Calculated properties

We ran DFT (PBE) on tetragonal CaBaTi2O6 (space group P4/mmm) and found that its ΔE_f is -3.09 eV per atom.
In experiments on ZnGeN2 (Pna21) at ambient pressure, the highest zone-centre phonon is 785.9 cm⁻¹ (single crystal, polarized micro-Raman). When rhombohedral ZnGeN2 (space group R3m) (external pressure of 15 GPa) is calculated with PET-MAD-S 1.6 (machine-learned potential) (remark: without LO-TO splitting), the top zone-centre optical mode is 865 cm-1.
We ran PET-OMat-S (machine-learned potential) on Ca2TiCrO6 (space group P4/mmm) and found that its compression modulus is 169 GPa.
Measurements on Ba0.5Sr0.5TiO3 (alloy, Pm-3m) find an optical gap of 3.96 eV (film). We ran GLLB-SC on BaSrTi2O6 (space group P4/mmm) (-1.5% biaxial strain in the (110) plane, other dimensions held) and found that its calculated band gap is 3.85 eV.